{"compound": "B2 MnZn", "space_group": "Pm-3m, cubic", "system": "in the unit cell of MnAl", "method": "PBEsol+DMFT", "calculated band gap [eV]": 0.00}
{"compound": "rhombohedral GeTe", "system": "ε_[11-20] = +3%, uniaxial", "expt.": "unstrained GeTe (R3m): optical gap 0.8 eV (crystalline, approximate absorption edge, probably Burstein-shifted above the true gap)", "method": "DFT-LDA", "calculated band gap [eV]": 0.30}
{"compound": "Li2SiSe2S", "space_group": "Cc", "method": "HSE06 hybrid DFT", "calculated band gap [eV]": 3.81}
{"compound": "Ta2O5", "space_group": "Pmmn, orthorhombic", "system": "+4.5% (001) biaxial strain", "expt.": "Ta2O5 (phase not stated): band gap 4.0 eV (n-type)", "method": "DFT-LDA", "calculated band gap [eV]": 2.01}
{"compound": "Y3ScC2", "space_group": "R-3m, rhombohedral", "method": "LDA (VWN)", "calculated band gap [eV]": 0.00}
{"compound": "Sn4PbSeTe4", "space_group": "R3m, rhombohedral", "method": "HSE06 hybrid DFT", "calculated band gap [eV]": 0.50}
{"compound": "Zr2Nb", "space_group": "I4/mmm", "method": "WC", "calculated band gap [eV]": 0.00}
{"compound": "MgCN2", "space_group": "R-3m", "system": "+1% uniaxial strain along [0001], other dimensions held", "method": "DD-r²SCANH", "calculated band gap [eV]": 6.47}
{"compound": "Sr4SnTe5", "space_group": "I4/mmm, tetragonal", "system": "ε_[001] = -0.75%, uniaxial", "method": "evGW0@PBEsol", "calculated band gap [eV]": 1.28}
{"compound": "PbSi5C6", "space_group": "C222, orthorhombic", "method": "HSE06 hybrid DFT", "calculated band gap [eV]": 2.37}
{"compound": "AgIn4Sb", "space_group": "C2/m, monoclinic", "method": "r2SCAN meta-GGA", "calculated band gap [eV]": 0.00}
{"compound": "NaInP2Se3S3", "space_group": "P1, triclinic", "system": "in the unit cell of NaAlP2Se3S3", "method": "HSE06+D3", "calculated band gap [eV]": 2.62}
{"compound": "Cs3RbAu2HCl", "space_group": "Pm, monoclinic", "method": "HSE06 hybrid DFT", "calculated band gap [eV]": 2.93}
{"compound": "Ti6SeO5", "space_group": "P-62m, hexagonal", "system": "+2% (10-10) biaxial strain", "method": "HSE06 hybrid DFT", "calculated band gap [eV]": 0.00}
{"compound": "LaSeO3F", "space_group": "P21/m", "method": "DFT-LDA", "calculated band gap [eV]": 3.80}
{"compound": "La2Rh4Zn5In", "space_group": "Cmmm", "method": "r2SCAN meta-GGA", "calculated band gap [eV]": 0.00}
{"compound": "CdAl2SeTe3", "space_group": "P1", "system": "-1.5% uniaxial strain along [010]", "method": "DFT (PBEsol)", "calculated band gap [eV]": 1.69}
{"compound": "Ti2MoC", "space_group": "C2/m, monoclinic", "method": "HSE06 hybrid DFT", "calculated band gap [eV]": 0.00}
{"compound": "Nb3CN2", "space_group": "Amm2, orthorhombic", "method": "HISS", "calculated band gap [eV]": 0.00}
{"compound": "ZrTiAl6", "space_group": "P4/mmm, tetragonal", "method": "HSE06 hybrid DFT", "calculated band gap [eV]": 0.00}
{"compound": "wurtzite MgTe", "space_group": "P6_3mc, hexagonal", "system": "at 4 GPa", "expt.": "MgTe (β, wurtzite, P63mc) at ambient pressure: band gap 3.49 eV (direct)", "method": "DFT-LDA", "calculated band gap [eV]": 2.63}
{"compound": "Na3TaS2Se2", "space_group": "Fmm2, orthorhombic", "method": "HSE06 hybrid DFT", "calculated band gap [eV]": 2.73}
{"compound": "Hf2TiN", "space_group": "Immm, orthorhombic", "method": "TM", "calculated band gap [eV]": 0.00}
{"compound": "Na2ZnPbSeS3", "space_group": "Cm, monoclinic", "method": "HSE06 hybrid DFT", "calculated band gap [eV]": 1.22}
{"compound": "CaGeTe2", "space_group": "R-3m, rhombohedral", "system": "at 1 GPa", "method": "r²SCAN0", "calculated band gap [eV]": 2.80}
{"compound": "BaS3", "space_group": "Aea2, orthorhombic", "system": "ε_[010] = +2.4%, uniaxial", "expt.": "BaS3 (P-421m): band gap 2.6 eV (film, 295 K, optical transmission)", "method": "r2SCAN meta-GGA", "calculated band gap [eV]": 1.41}
{"compound": "HgCd3SeTe3", "space_group": "R3m, rhombohedral", "method": "r2SCAN meta-GGA", "remark": "doubtful: the gap is so narrow that the bands may be crossed or inverted", "calculated band gap [eV]": 0.14}
{"compound": "CsSnFBr2", "space_group": "P2_1/m, monoclinic", "method": "DFT-LDA", "calculated band gap [eV]": 2.60}
{"compound": "Sr2CdAs2", "space_group": "Cmc2_1, orthorhombic", "method": "HSE06 hybrid DFT", "calculated band gap [eV]": 1.20}
{"compound": "CsSbCl6", "space_group": "R-3", "system": "-2.4% biaxial strain in the (0001) plane", "method": "mBEEF", "calculated band gap [eV]": 2.56}
{"compound": "Ra2SrS3", "space_group": "Immm, orthorhombic", "method": "HSE06 hybrid DFT", "calculated band gap [eV]": 3.22}
{"compound": "orthorhombic Bi2SiO5", "space_group": "Cmc2_1, orthorhombic", "system": "ε_[100] = -1%, uniaxial", "method": "HSE06 hybrid DFT", "calculated band gap [eV]": 3.96}